Calculated properties

Compound, Symmetry, System, Method, Remark, Result, measured
ordered CdS₀.₈Te₀.₂, "I4̄m2, No. 119", -, PBE, -, formation enthalpy -0.58 eV/atom, -
InB₂Sb₂As, "Imm2, No. 44", -, RPBE, -, calculated direct band gap 0.787 eV, -
K₃As, "Fm3̄m, No. 225", -, PET-MAD-S 1.6 (machine-learned potential), without LO-TO splitting, highest-frequency Γ mode without LO–TO splitting 126 1/cm, -
ordered In₀.₂₅Al₀.₇₅N, "P3m1, No. 156", under 6 GPa, PBEsol, -, a-axis lattice constant 3.172 angstrom; lattice parameter c 10.36 angstrom; calculated density 4.632 g/cm^3; average nearest-neighbor distance 1.896 angstrom; minimum distance from N to its nearest neighbors 1.855 angstrom; maximum first-shell bond length around nitrogen 2.158 angstrom, -
2H-AlN, -, -, GW (G₀W₀@PBEsol), -, calculated direct band gap 5.779 eV, band gap = 6.1 eV
HfSnS₂Se₂, "P3m1, No. 156", -, optB88-vdW, -, volume per atom 25.0 Å^3/atom, -
Mg₂CrMoO₈, "Amm2, No. 38", "uniaxial ε_[100] = -2.25%, ε_⊥ = 0", LDA, -, calculated energy band gap 2.59 eV, -
ZB GaAs, -, -, PET-MAD-S 1.6 (machine-learned potential), -, volume per atom 22.8 Å^3/atom, volume = 22.59 Å³/atom (diffraction)
MgCu2-type HfMo₂, -, +0.5% axial strain in the [110] direction, SevenNet-0 (machine-learned potential), -, ΔE vs. the undeformed cell 0.158 meV/atom; σ_uniaxial (tensile > 0) 0.548 GPa, -
Ba₂MgB₆O₁₂, "R3̄, No. 148", -, GLLB-SC, -, orientationally averaged effective hole mass (harmonic average) 3.601 m_e, -
NaMgSb, "P4/nmm, No. 129", "-3.6% equibiaxial strain in (001), other strain components zero", PBEsol, -, calculated direct band gap 1.116 eV, -
Cu₂InGaO₄, "P3̄m1, No. 164", -, vdW-DF-C09, -, minimum optical phonon frequency ω_min at the Γ point (imaginary modes negative) 36.84 1/cm, -
bcc Mg, -, -, PBEsol, -, volume per atom 22.5 Å^3/atom, Mg (P63/mmc): volume = 23.79 Å³/atom (diffraction)
bcc Fe, Im-3m, -, PBEsol, -, DOS within ~0.2 eV of E_F 0.948 states/eV per atom; Fermi velocity averaged over the Fermi surface 4.143 10⁵ m/s; spin polarization ratio near the Fermi energy 45.17 %; Hill shear modulus 103.1 GPa; Hill-averaged Young's modulus 268.8 GPa; single-crystal elastic constant C11 330.1 GPa, "shear modulus = 81.4 GPa (293 K), Young's modulus = 210 GPa (α, 293 K), C11 = 233.1 GPa (α, single crystal, 300 K, adiabatic)"
NaAlAsI, Fmmm, -, MACE-MPA-0+D3(BJ) (machine-learned potential), -, volume per atom 25.8 Å^3/atom, -
ScLaLuAlO₆, "R3, No. 146", -, LDA, -, volume per atom 11.4 Å^3/atom, -
BaSnS₂, "P2₁/c, No. 14", -, r2SCAN, -, static dielectric constant ε_0 14.8, -
YBiO₄, "I4₁/amd, No. 141", -, r2SCAN, doubtful, orientationally averaged effective hole mass (harmonic average) 1.865 m_e, -
FeNbO₄, "Cmmm, No. 65", FM state, LAK, -, magnetic moment 0.83 μB per atom, -
hexagonal Gd₂O₃, "P3̄m1, No. 164", -, LDA, -, maximum site-projected spin moment 6.778 Bohr magnetons, -
TiTaC₂, "R3̄m, No. 166", -, SevenNet-0 (machine-learned potential), -, volume per atom 10.7 Å^3/atom, -
K3TaNb2O9, Amm2, +1.5% biaxial strain in the (100) plane, r2SCAN, -, calculated energy band gap 2.66 eV, -
AlIn₃SbAs₃, "R3m, No. 160", -, PBEsol, -, volume per atom 28.3 Å^3/atom, -
Fe4B3, C2/c, -, PBEsol, -, average distance from the Fe site to the atoms in its nearest-neighbour shell 2.094 angstrom, -